PBEsol run on AlGaIn2O6 [P-6m2], +2.25% uniaxial strain along [0001], other dimensions held (remark: without LO-TO splitting) finished: maximum zone-center phonon frequency (no LO-TO splitting) = 671 1/cm
MEAM (force field) run on CrFe4 [C2/m] (remark: without LO-TO splitting) finished: maximum zone-center phonon frequency (no LO-TO splitting) = 273 1/cm
PW91 run on wurtzite ZnS [P6_3mc] (remark: without LO-TO splitting) finished: maximum zone-center phonon frequency (no LO-TO splitting) = 339 1/cm; vs measured: ZnS (F-43m): highest zone-centre phonon = 277.5 cm⁻¹ (16 K, Raman scattering)
PBEsol run on WTiSe4, sheet (remark: without LO-TO splitting) finished: maximum zone-center phonon frequency (no LO-TO splitting) = 317 1/cm
PBEsol run on AgLaO2 [R-3m], -1% uniaxial strain along [0001] (remark: without LO-TO splitting) finished: maximum zone-center phonon frequency (no LO-TO splitting) = 589 1/cm
PBE run on GaIn2As3 [Imm2], +2% biaxial strain in the (001) plane, other dimensions held (remark: without LO-TO splitting) finished: maximum zone-center phonon frequency (no LO-TO splitting) = 223 1/cm
PBEsol run on Al2Au2Th [P4/nmm], -0.75% biaxial strain in the (110) plane (remark: without LO-TO splitting) finished: maximum zone-center phonon frequency (no LO-TO splitting) = 353 1/cm
SevenNet-0 (machine-learned potential) run on TlAgI2 [I4/mcm], -0.5% biaxial strain in the (001) plane (remark: without LO-TO splitting) finished: maximum zone-center phonon frequency (no LO-TO splitting) = 106 1/cm
PBE+D3(BJ) run on InTe [C2/m], -1.5% biaxial strain in the (001) plane (remark: without LO-TO splitting) finished: maximum zone-center phonon frequency (no LO-TO splitting) = 188 1/cm
MACE-MPA-0 (machine-learned potential) run on Al4P2BiSb [Pmm2], -1.2% uniaxial strain along [010] (remark: without LO-TO splitting) finished: maximum zone-center phonon frequency (no LO-TO splitting) = 370 1/cm
PBEsol run on Zn2Li [P6/mmm] (remark: without LO-TO splitting) finished: maximum zone-center phonon frequency (no LO-TO splitting) = 310 1/cm
PBE run on NiAs-type MnSe [P63/mmc], +2% biaxial strain in the (0001) plane (remark: without LO-TO splitting) finished: maximum zone-center phonon frequency (no LO-TO splitting) = 188 1/cm
RPBE run on NaKCl2 [R-3m] (remark: without LO-TO splitting) finished: maximum zone-center phonon frequency (no LO-TO splitting) = 164 1/cm
r2SCAN run on SnGe3 [P-4m2] (remark: without LO-TO splitting) finished: maximum zone-center phonon frequency (no LO-TO splitting) = 263 1/cm
PET-OMAD-S (machine-learned potential) run on TaK2PO6 [Fm-3m] (remark: without LO-TO splitting) finished: maximum zone-center phonon frequency (no LO-TO splitting) = 873 1/cm
Stillinger-Weber (force field) run on HgCdSSe [P3m1] (remark: without LO-TO splitting) finished: maximum zone-center phonon frequency (no LO-TO splitting) = 345 1/cm
r2SCAN run on Mo2VSc [P2/m], +3% biaxial strain in the (010) plane (remark: without LO-TO splitting) finished: maximum zone-center phonon frequency (no LO-TO splitting) = 283 1/cm
GFN1-xTB (tight binding) run on PbSi4C5 [R3m], -3.6% biaxial strain in the (0001) plane (remark: without LO-TO splitting) finished: maximum zone-center phonon frequency (no LO-TO splitting) = 913 1/cm
PET-OMat-S (machine-learned potential) run on CdHgSnTe4 [I-4] (remark: without LO-TO splitting) finished: maximum zone-center phonon frequency (no LO-TO splitting) = 179 1/cm
PET-OMat-S+D3(BJ) (machine-learned potential) run on GaInSeTe [R3m], +2.4% biaxial strain in the (0001) plane, other dimensions held (remark: without LO-TO splitting) finished: maximum zone-center phonon frequency (no LO-TO splitting) = 239 1/cm
revPBE run on hexagonal diamond Si, -2.25% biaxial strain in the (0001) plane, other dimensions held (remark: without LO-TO splitting) finished: maximum zone-center phonon frequency (no LO-TO splitting) = 519 1/cm; vs measured: unstrained Si (4-layer polytype, P63/mmc): highest zone-centre phonon = 516 cm⁻¹ (powder, Raman at room temperature)
PET-OMAD-S (machine-learned potential) run on Mg3Ir [P63/mmc] (remark: without LO-TO splitting) finished: maximum zone-center phonon frequency (no LO-TO splitting) = 377 1/cm
AIREBO (force field) run on C [Fd-3m], +3% biaxial strain in the (001) plane, other dimensions held (remark: without LO-TO splitting) finished: maximum zone-center phonon frequency (no LO-TO splitting) = 1541 1/cm; vs measured: unstrained C (diamond, Fd-3m): highest zone-centre phonon = 1333 cm⁻¹ (single crystal, confocal micro-Raman)
MACE-MPA-0 (machine-learned potential) run on ScGaO3 [I4/mcm] (remark: without LO-TO splitting) finished: maximum zone-center phonon frequency (no LO-TO splitting) = 894 1/cm